MACE-MPA-0 (machine-learned potential) predicts that rhombohedral CuGaS2 in R-3m has a G_VRH of 19.96 GPa, a Young's modulus (Voigt–Reuss–Hill average) of 54.75 GPa, an elastic stiffness coefficient c11 of 93.73 GPa, an elastic stiffness coefficient c12 of 38.87 GPa, an elastic stiffness coefficient c13 of 43.70 GPa and an elastic stiffness coefficient c33 of 257.6 GPa.
GGA-PBEsol predicts that tetragonal rutile O2Sn has a G_VRH of 87.08 GPa, a Young's modulus (Voigt–Reuss–Hill average) of 226.7 GPa, an elastic stiffness coefficient c11 of 227.9 GPa, an elastic stiffness coefficient c12 of 161.6 GPa, an elastic stiffness coefficient c13 of 142.6 GPa and an elastic stiffness coefficient c33 of 402.0 GPa. In experiments on O2Sn (P42/mnm), the shear modulus is 101.7 GPa, the Young's modulus is 236 GPa (298 K), the C11 is 261.7 GPa (cassiterite (rutile structure), 298 K), the C12 is 177 GPa (single crystal, ultrasonic pulse superposition), the C13 is 155.5 GPa (single crystal) and the C33 is 449.6 GPa (single crystal).
PET-OMat-S (machine-learned potential) predicts that hexagonal InNi3Sn2 in P6/mmm has a G_VRH of 49.71 GPa, a Young's modulus (Voigt–Reuss–Hill average) of 130.1 GPa, an elastic stiffness coefficient c11 of 174.5 GPa, an elastic stiffness coefficient c12 of 93.90 GPa, an elastic stiffness coefficient c13 of 67.89 GPa and an elastic stiffness coefficient c33 of 212.9 GPa.
Stillinger-Weber (force field) predicts that HgZnS2 in P3m1 has a G_VRH of 27.94 GPa, a Young's modulus (Voigt–Reuss–Hill average) of 75.59 GPa, an elastic stiffness coefficient c11 of 129.5 GPa, an elastic stiffness coefficient c12 of 66.84 GPa, an elastic stiffness coefficient c13 of 62.55 GPa and an elastic stiffness coefficient c33 of 127.8 GPa.
MACE-MPA-0 (machine-learned potential) gives Cd2AuZn3 in R-3m a G_VRH of 22.70 GPa, a Young's modulus (Voigt–Reuss–Hill average) of 61.75 GPa, an elastic stiffness coefficient c11 of 94.36 GPa, an elastic stiffness coefficient c12 of 51.91 GPa, an elastic stiffness coefficient c13 of 64.70 GPa and an elastic stiffness coefficient c33 of 121.9 GPa.
PET-OMat-S (machine-learned potential) gives trigonal Al2C2V3W in P3m1 a G_VRH of 121.1 GPa, a Young's modulus (Voigt–Reuss–Hill average) of 294.7 GPa, an elastic stiffness coefficient c11 of 328.3 GPa, an elastic stiffness coefficient c12 of 79.50 GPa, an elastic stiffness coefficient c13 of 109.7 GPa and an elastic stiffness coefficient c33 of 305.3 GPa.
PET-OMat-S (machine-learned potential) gives tetragonal IrPdTa6 in I4/mmm a G_VRH of 56.68 GPa, a Young's modulus (Voigt–Reuss–Hill average) of 155.8 GPa, an elastic stiffness coefficient c11 of 307.5 GPa, an elastic stiffness coefficient c12 of 143.0 GPa, an elastic stiffness coefficient c13 of 174.3 GPa and an elastic stiffness coefficient c33 of 257.4 GPa.
PET-OMat-S (machine-learned potential) gives rhombohedral S3ScY in R3c a G_VRH of 28.83 GPa, a Young's modulus (Voigt–Reuss–Hill average) of 76.42 GPa, an elastic stiffness coefficient c11 of 112.9 GPa, an elastic stiffness coefficient c12 of 64.34 GPa, an elastic stiffness coefficient c13 of 51.84 GPa and an elastic stiffness coefficient c33 of 99.31 GPa.
GGA-PBEsol gives monoclinic BeCu2GeSe2Te2 in C2 a G_VRH of 30.90 GPa, a Young's modulus (Voigt–Reuss–Hill average) of 80.02 GPa, a highest zone-center phonon frequency of the computed cell of 466.5 cm^-1, an energy relative to the composition-weighted average of BeCu2GeTe4 and BeCu2GeSe4 in their I-4 forms of 23.11 meV per atom, a VRH Poisson's ratio of 0.295 and a speed of sound (longitudinal, polycrystalline) of 4.292 km s⁻¹.
PET-OMAD-S (machine-learned potential) predicts that LiKPdH2 in I4mm has a G_VRH of 7.46 GPa, a Young's modulus (Voigt–Reuss–Hill average) of 20.31 GPa, an elastic stiffness coefficient c11 of 35.74 GPa, an elastic stiffness coefficient c12 of 20.38 GPa, an elastic stiffness coefficient c13 of 9.81 GPa and an elastic stiffness coefficient c33 of 74.29 GPa.
PET-MAD-S 1.6 (machine-learned potential) predicts that monoclinic Br3Cl2In5 in C2/m has a G_VRH of 4.70 GPa, a Young's modulus (Voigt–Reuss–Hill average) of 13.04 GPa, a highest zone-center phonon frequency of the computed cell of 123.7 cm^-1, a VRH Poisson's ratio of 0.389, a speed of sound (longitudinal, polycrystalline) of 2.457 km s⁻¹ and a shear sound speed (polycrystalline) of 1.048 km s⁻¹.
EAM (force field) predicts that tetragonal AuCuPd4 in P4/mmm has a G_VRH of 42.14 GPa, a Young's modulus (Voigt–Reuss–Hill average) of 116.9 GPa, an elastic stiffness coefficient c11 of 242.4 GPa, an elastic stiffness coefficient c12 of 121.8 GPa, an elastic stiffness coefficient c13 of 158.8 GPa and an elastic stiffness coefficient c33 of 194.1 GPa.
PET-OMat-S (machine-learned potential) predicts that tetragonal Ge2Ni3Pt in P4mm has a G_VRH of 24.77 GPa, a Young's modulus (Voigt–Reuss–Hill average) of 70.94 GPa, an elastic stiffness coefficient c11 of 196.3 GPa, an elastic stiffness coefficient c12 of 166.2 GPa, an elastic stiffness coefficient c13 of 138.0 GPa and an elastic stiffness coefficient c33 of 291.3 GPa.
EAM (force field) gives trigonal Pd2Pt3 in P-3m1 a G_VRH of 62.23 GPa, a Young's modulus (Voigt–Reuss–Hill average) of 173.1 GPa, an elastic stiffness coefficient c11 of 380.6 GPa, an elastic stiffness coefficient c12 of 237.6 GPa, an elastic stiffness coefficient c13 of 202.5 GPa and an elastic stiffness coefficient c33 of 335.8 GPa.
PET-MAD-S 1.6 (machine-learned potential) gives monoclinic MoNbP3Ta in Cm a G_VRH of 117.2 GPa, a Young's modulus (Voigt–Reuss–Hill average) of 287.3 GPa, a VRH Poisson's ratio of 0.226, a speed of sound (longitudinal, polycrystalline) of 6.293 km s⁻¹, a shear sound speed (polycrystalline) of 3.745 km s⁻¹ and a θD from elastic constants of 496.9 K.
PET-OMat-S+D3(BJ) (machine-learned potential) predicts that monoclinic Ga2Li2S3Se in C2 has a G_VRH of 21.89 GPa, a Young's modulus (Voigt–Reuss–Hill average) of 56.91 GPa, a highest zone-center phonon frequency of the computed cell of 405.1 cm^-1, a VRH Poisson's ratio of 0.300, a speed of sound (longitudinal, polycrystalline) of 4.767 km s⁻¹ and a shear sound speed (polycrystalline) of 2.550 km s⁻¹.